## IrLaCa2 (No. 62)
vdW-DF-cx results
volume: 29.1 Å³ per atom

## Fe4Er3Ge4 (No. 71)
r²SCAN results
volume: 17.3 Å³ per atom

## Fe3Ge (Fm-3m)
r²SCAN results
volume: 11.9 Å³ per atom
measured: Fe3Ge (P63/mmc): volume 12.21 Å³/atom (diffraction)

## VLaGe3 (No. 194)
r2SCAN+rVV10 results
volume: 19.5 Å³ per atom

## Fe3MnLi4O8 (No. 12)
r2SCAN+U results
volume: 9.1 Å³ per atom

## Pd4Y3 (No. 148), no spin
r²SCAN results
volume: 20.6 Å³ per atom

## AgZnGaPo3 (Cm)
r2SCAN+rVV10 results
volume: 32.6 Å³ per atom

## CdMg3S4 (No. 215)
HSEsol results
volume: 22.8 Å³ per atom

## polar Dion–Jacobson phase Nb2NdCsO7
r²SCAN results
volume: 15.3 Å³ per atom
measured: volume 15.13 Å³/atom (diffraction)

## Sn3Co3Li4Sb2O16 (No. 8)
r2SCAN+U results
volume: 11.2 Å³ per atom

## PtLu2N2 (No. 139)
r²SCAN results
volume: 14.0 Å³ per atom

## Zr6N5 (No. 12)
r²SCAN results
volume: 13.2 Å³ per atom

## antiperovskite AlLa3C
r2SCAN+rVV10 results
volume: 28.1 Å³ per atom

## HgCuSeI (No. 55)
r2SCAN+rVV10 results
volume: 27.6 Å³ per atom

## Mo5Ag4O17 (No. 2)
HSE results
volume: 14.4 Å³ per atom

## AuCsP (No. 64)
r2SCAN+rVV10 results
volume: 30.1 Å³ per atom

## ZnPt2Ba6 (No. 12)
r²SCAN results
volume: 44.9 Å³ per atom

## In2CuPSe2 (No. 119)
r2SCAN+rVV10 results
volume: 24.6 Å³ per atom

## Al7C3N3 (No. 186)
r²SCAN results
volume: 11.1 Å³ per atom
measured: volume 10.99 Å³/atom (diffraction)

## V3Cd2BaKO11 (No. 14)
r2SCAN+U results
volume: 15.4 Å³ per atom

## chalcopyrite silver thioaluminate
HSE results
volume: 21.4 Å³ per atom
measured: volume 20.80 Å³/atom (diffraction)

## tetragonal silver indium disulfide
HSEsol results
volume: 23.9 Å³ per atom
measured: volume 24.16 Å³/atom (diffraction)

## In2MgSr (No. 63)
r2SCAN+rVV10 results
volume: 27.5 Å³ per atom

## Cr2V2C3 (No. 63)
r²SCAN results
volume: 9.4 Å³ per atom